Pt-Ni-Cu compound PtNiCu2 in Cm by SevenNet-0 (machine-learned potential) → ΔHf -0.09 eV/atom
ordered Mg0.25Zn0.75O in Pmm2, -1.6% [100] uniaxial strain by PBE → strain energy 1.231 meV per atom, uniaxial stress (tension positive) -1.932 GPa
Co-Ni-Al compound CoNi2Al3 in P4/mmm, +1% (001) biaxial strain by r2SCAN → net magnetization 0.10 μ_B/atom
ScGa2AlO6 (scandium gallium aluminum oxide) in R3 by r2SCAN → calculated Eg 4.88 eV
MgZn2O3 in P3m1, -3% biaxial strain in the (0001) plane, other dimensions held by CHGNet 0.3.0 (machine-learned potential) (remark: without LO-TO splitting) → highest Γ-point phonon frequency 600 1/cm
ordered Si0.5Ge0.5 in Pmma, +1% (001) biaxial strain by Tersoff (force field) → atomic volume 21.5 Å^3/atom
GaSbAs2 in P-4m2 by PBEsol → electronic DOS in a window of about ±0.2 eV centered on the Fermi energy 0.488 states/eV per atom, mean carrier speed at the Fermi energy 5.502 10⁵ m/s
C1 Mo1 N1 Nb1 in P3m1 by r2SCAN (remark: doubtful: it includes the strain energy of another functional's geometry) → ΔHf -0.52 eV/atom
Ge1 Hf2 O8 Sn1 in Immm by PBEsol → softest optical mode frequency at q = 0 (negative if unstable) 48.90 1/cm, mean high-frequency relative permittivity 4.608, directionally averaged long-wavelength refractive index 2.147
Al2 N1 P1 in P-4m2, with the lattice vectors of Ga2NP by PBEsol → mean nearest-neighbour distance 2.088 Å, mean bond length between the Al site and its 4 nearest neighbours 2.164 Å
Be-Ta-Cr compound Be4TaCr in P63/mmc by PBE → lattice parameter a 4.415 Å, lattice parameter c 14.53 Å
Ti-Ni-Al compound Ti3Ni3Al2 in Pm by PET-OMat-S (machine-learned potential) → ΔHf -0.41 eV/atom
Ca4HfN4 (calcium hafnium nitride) in P-1, -2% (100) biaxial strain by r2SCAN (remark: doubtful) → hole effective mass mh* harmonically averaged over directions 1.904 m0
S1 Te2 Zn3 in P-3m1 by PBE → atomic volume 21.5 Å^3/atom
Cd1 Ga3 In1 Mg1 O8 in R3m by SevenNet-l3i5 (machine-learned potential) (remark: without LO-TO splitting) → highest Γ-point phonon frequency 663 1/cm
ZnWO4 (zinc tungsten oxide) in P2/c, +1.5% [100] uniaxial strain by PBEsol → strain energy 1.077 meV per atom, uniaxial stress (tension positive) 2.298 GPa
hexagonal close-packed Zr, (10-10)-plane biaxial strain: +3%, cell clamped out of plane by PBE → softest optical mode frequency at q = 0 (negative if unstable) 75.91 1/cm
ordered Ta5Ge1.5Si1.5 in Fmm2, +1.6% [100] uniaxial strain by PBE → atomic volume 16.6 Å^3/atom
Ag3Cd in P63/mmc, -1.5% uniaxial strain along [0001] by MACE-MPA-0 (machine-learned potential) → strain energy 1.253 meV per atom, uniaxial stress (tension positive) -1.428 GPa
ordered Hf0.75Zr0.25 in Pmm2, (010)-plane biaxial strain: +2.4%, cell clamped out of plane by PET-OMat-S (machine-learned potential) (remark: without LO-TO splitting) → highest Γ-point phonon frequency 127 1/cm
Ba2ZrPbO6 in P4/mmm by HSE06@PBE → calculated direct band gap 1.841 eV
Br1 Cr1 S1 in Pmmn, at 6 GPa by LDA → maximum site-projected spin moment 2.628 Bohr magnetons [experiment: Br1 Cr1 S1 (Pmmn): ordered moment = 3.09 μB (for Cr, at 1.8 K, by neutron diffraction, on a powder)]
VRuO4 (vanadium ruthenium oxide) in Cmmm, ε = +2.4% along [001], all other strain components zero by r2SCAN → electronic DOS g(EF) 0.678 states/eV per atom
Ca1 H2 O2, 2D form, with the lattice vectors of CdH2O2 by MS2 → CBM depth below vacuum 0.91 eV
Ge4 Ni4 Pd3 Si1 in I4mm by AM05 → electronic DOS in a window of about ±0.4 eV centered on the Fermi energy 0.422 states/eV per atom
Ge1 Ir2 Pt2 Si3 in Pm by LAK (remark: doubtful: it includes the strain energy of another functional's geometry) → ΔHf -0.64 eV/atom
SnHfO3 (tin hafnium oxide) in R-3, -1.5% (0001) biaxial strain by optB88-vdW → CBM effective mass 0.93 m0
Na6SiTe in Pmmm by PBEsol → crystal density 1.641 g cm⁻³, mean nearest-neighbour distance 2.902 Å, lattice parameter a 5.407 Å, unit-cell edge length b 5.864 Å, lattice parameter c 9.373 Å, mean bond length between the Si site and its 8 nearest neighbours 2.989 Å
Li-Ag compound LiAg in Pm-3m, with the lattice vectors of ScAg by PW91 → electronic DOS in a window of about ±0.2 eV centered on the Fermi energy 0.307 states/eV per atom, mean carrier speed at the Fermi energy 8.972 10⁵ m/s
C1 Hf1 O1 Sr1 in R3m, -1.6% (0001) biaxial strain by PBE → strain energy 7.582 meV per atom, direction-averaged in-plane stress σip (positive for tension) -5.007 GPa
ordered EuHg0.5Cd0.5 in Fm-3m, with the lattice vectors of Eu2HgIn by PBE → mean nearest-neighbour distance 3.396 Å, mean bond length between the Cd site and its 8 nearest neighbours 3.396 Å
Mo4Cr4CN7 in P3m1, +2% biaxial strain in the (0001) plane, other dimensions held by PBE (remark: doubtful) → electronic DOS in a window of about ±0.4 eV centered on the Fermi energy 0.626 states/eV per atom, strain energy 16.80 meV per atom, direction-averaged in-plane stress σip (positive for tension) 13.97 GPa